Computed values

Crystal	Space group	System	experiment	Functional	Remark	Result
LaRu2GeP	I4mm	-	-	r²SCAN	-	room-temperature resistivity 28 μΩ cm
InGa3Te10	Cm	-	-	rVV10	-	Voigt–Reuss–Hill shear modulus 10.84 GPa; VRH Young's modulus 27.86 GPa; Γ-point frequency of the computational cell's topmost phonon branch 224.2 cm-1; excess enthalpy over a mechanical mixture of Cc In2Te5 and Cc Ga2Te5 4.508 meV/atom; ν_H 0.285
Hf3Se4Te2	C2/m	-3% isotropic strain within the (100) plane	-	HSE06+D3(BJ)	-	electronic DOS in a window of about ±0.2 eV centered on the Fermi energy 0.081 states/eV per atom; strain energy 14.79 meV/atom; mean in-plane normal stress in the tension-positive convention -3.036 GPa
Ti4GePN2	P-6m2	-	-	PET-OMat-S (machine-learned potential)	-	wavenumber of the lowest-lying optical phonon at the Brillouin zone centre (negative if imaginary) 116.3 cm-1
Mg2YSi2	P4/mmm	-1.6% isotropic strain within the (001) plane	-	WC	-	electronic DOS in a window of about ±0.2 eV centered on the Fermi energy 0.383 states/eV per atom; strain energy 5.334 meV/atom; mean in-plane normal stress in the tension-positive convention -2.522 GPa
2H-ScCuO2	P63/mmc	-3% uniaxial strain along [1-100]	unstrained ScCuO2 (3-layer polytype, R-3m): optical gap 3.88 eV (powder, UV-vis absorption spectra)	HSE	-	calculated direct band gap 3.706 eV
Mo2Ru2CoIrSi6	Fmm2	+2.4% [010]/[001] shear strain	-	GGA-PBEsol	without LO-TO splitting	highest phonon wavenumber at q = 0 (without LO–TO splitting) 379 cm-1
zinc-blende CdS	F-43m	-1% isotropic strain within the (110) plane	-	r2SCAN-L	-	strain energy 1.479 meV/atom; mean in-plane normal stress in the tension-positive convention -0.815 GPa
BaLuO6Cl	P312	-	-	TASK	-	calculated energy band gap 2.4 eV
Li5HF4	R-3m	-	-	GGA-PBEsol	without LO-TO splitting	highest phonon wavenumber at q = 0 (without LO–TO splitting) 1086 cm-1
Sc2ZrZnC	P4/mmm	-	-	r2SCAN+SOC	-	electronic DOS in a window of about ±0.4 eV centered on the Fermi energy 0.687 states/eV per atom
InGaSe3	Cc	-	-	GGA-PBEsol	-	average electron effective mass 0.11 m₀
ScPd2Cu	I4/mmm	-	-	GGA-PBEsol	-	formation energy per atom -0.7 eV atom⁻¹
NaAgSe	F-43m	-	-	HSE	-	calculated energy band gap 1.1 eV
Ba2SH2	P-3m1	-	-	GGA-PBEsol	-	static relative permittivity 11
Sr2SeF2	I4/mmm	-	-	GLLB-SC	-	calculated energy band gap 5.7 eV
Rb2Li3I5	C2/m	-	-	r²SCAN	-	average electron effective mass 0.32 m₀
BaMgAg	P-6m2	-	-	HSE	-	calculated energy band gap 0.0 eV
YZn2	P-62m	-	-	r²SCAN	-	room-temperature resistivity 69 μΩ cm
Al4PAsSb2	Amm2	-	-	GGA-PBEsol	doubtful	average ε_∞ 10.73; n_∞ (orientational average) 3.276
SiGeCl4	Pmn2_1	+2% isotropic strain within the (100) plane	-	HSE06+D3	-	average volume per atom 32 Å^3/atom
InGaAl3P5	R3m	-	-	GGA-PBEsol	-	average volume per atom 21 Å^3/atom
InPbSb2	R-3m	-	-	LAK	-	formation energy per atom 0.0 eV atom⁻¹
RaBaSe2	R-3m	-	-	GGA-PBEsol	without LO-TO splitting	highest phonon wavenumber at q = 0 (without LO–TO splitting) 132 cm-1
RuAlCl6	R-3m	-	-	optB88-vdW	not the ground state	magnetic moment per atom 0.0 μB/atom
Zr5Mo	C2/m	+1.2% isotropic strain within the (001) plane	-	r²SCAN	-	electronic DOS in a window of about ±0.2 eV centered on the Fermi energy 1.245 states/eV per atom; strain energy 3.365 meV/atom; mean in-plane normal stress in the tension-positive convention 1.964 GPa
NaCaYF6	P3	-	-	PET-MAD-S 1.6 (machine-learned potential)	-	Voigt–Reuss–Hill shear modulus 48.96 GPa; VRH Young's modulus 123.9 GPa; elastic stiffness constant C11 145.6 GPa; elastic stiffness constant C12 52.81 GPa; elastic stiffness constant C13 59.56 GPa; elastic stiffness constant C33 158.8 GPa
RuB	Immm	-	-	r²SCAN	-	v_L (polycrystal) 7.558 km/s; aggregate shear-wave velocity V_S 4.181 km/s; Debye characteristic temperature from elastic data 637.9 K
Nb4CN2	I-4m2	-	-	GGA-PBEsol	-	elastic stiffness constant C33 569.9 GPa; elastic stiffness constant C44 109.7 GPa; ν_H 0.270; v_L (polycrystal) 7.817 km/s; aggregate shear-wave velocity V_S 4.392 km/s; Debye characteristic temperature from elastic data 637.1 K
AgScGeO4	I-4	-	-	r²SCAN	-	static relative permittivity 7
Be2Cd2STe3	Pmm2	same cell size and shape as Be2Hg2STe3	-	HSE12s	-	calculated energy band gap 1.9 eV
Ta3In	P4/mmm	+2.4% isotropic strain within the (100) plane	-	r²SCAN	-	wavenumber of the lowest-lying optical phonon at the Brillouin zone centre (negative if imaginary) 100.7 cm-1